FeSiF6 in P-1 | r2SCAN+U | theoretical density 3.59 g/cm^3 | decomposition energy (negative if stable) -34 meV/atom
L21 CeCu₂In | PBE | theoretical density 8.20 g/cm^3 | decomposition energy (negative if stable) 1 meV/atom | cohesive energy 3.69 eV per atom | total density of states (TDOS) at E_F 1.06 per eV per atom
WSb₂O₆ in Fmm2 | optB86b-vdW | theoretical density 6.93 g/cm^3; vs measured: WSb2O6 (tungstibite, P21212): density = 6.9 g/cm³ (single crystal)
cubic perovskite BaRuO₃ in Pm3̄m | r2SCAN+rVV10 | largest atomic magnetic moment 1.22 μB | J_s 0.40 T | spin polarization ratio at the Fermi energy (absolute value) 60 % | energy by which FM order is favored over the best competing order 23 meV per magnetic atom; vs measured: saturation moment per atom = 0.16 μB (3C cubic perovskite)
KNaGdTaO₅ in P4/nmm | r2SCAN | magnetization M 0.78 Bohr magnetons per atom
CeNiC₂ in Amm2 | r2SCAN | heat of formation -0.34 eV per atom
Lu4HfTl3 in I4/mcm | r2SCAN | mean atomic volume 25.2 Å^3/atom
Na₂ZrWN₄ in I4̄ | G0W0@r2SCAN, before the exciton | computed QP gap E_g (G₀W₀, no e–h interaction) 3.88 eV
Re₆BC₂ in P6₃/mmc | r2SCAN | B_0 408 GPa
Nb₆SbTe in Pm3̄ | r2SCAN | magnetization M 0.00 Bohr magnetons per atom
LiInI4 in I-4 | r2SCAN+rVV10 | computed minimum direct band gap 2.69 eV
Rb₃InV₂O₈ in P3̄m1, gap: HSE06, wavelength: 589, thickness: 500 | r2SCAN | computed Kane energy parameter of the lowest vertical band-to-band transition 0.00 eV
ScZn₂Si₂ in I4/mmm, spin-unpolarized | r2SCAN | computed E_gap 0.00 eV
LiTaOF₄ in P4/n | r2SCAN+rVV10 | B_0 36 GPa
Li2Ag2SiSe4 in Pban | r2SCAN | heat of formation -0.67 eV per atom
La₃Ir₂Au in R3̄c | r2SCAN | theoretical density 10.41 g/cm^3 | decomposition energy (negative if stable) 16 meV/atom | cohesive energy 5.74 eV per atom | total density of states (TDOS) at E_F 0.52 per eV per atom
NiZrTiS₄ in Cm | r2SCAN+rVV10 | heat of formation -1.46 eV per atom
K₂CuNbSe₄ in Fddd | r2SCAN+rVV10 | magnetization M 0.00 Bohr magnetons per atom
Rb₂NiP₂ in Pnma | r2SCAN | theoretical density 3.50 g/cm^3 | decomposition energy (negative if stable) 13 meV/atom | cohesive energy 3.14 eV per atom
Rb in Fddd | r2SCAN | theoretical density 1.46 g/cm^3 | decomposition energy (negative if stable) 61 meV/atom | cohesive energy 0.69 eV per atom | total density of states (TDOS) at E_F 0.89 per eV per atom; vs measured: Rb (bc cubic, Im-3m): density = 1.53 g/cm³ (293 K); Rb (bcc, Im-3m): cohesive energy = 80.9 kJ/mol
AgMnF5 in C2/c | a learned potential, which relaxed it where DFT didn't | volume after relaxation with a machine-learning potential only 14.64 Å^3/atom | formation energy (MLIP relaxation, no DFT) -1.906 eV per atom | E_hull (ML potential only, no DFT relaxation) 136 meV/atom
ZnMn₂O₃ in P4̄m2 | r2SCAN | magnetization M 0.00 Bohr magnetons per atom
Ba₂ZrS₄ in I4/mmm | r2SCAN+rVV10 | theoretical density 4.23 g/cm^3 | decomposition energy (negative if stable) -2 meV/atom | cohesive energy 5.50 eV per atom
LaAl₂Ge₂ in I4/mmm | r2SCAN | B_0 69 GPa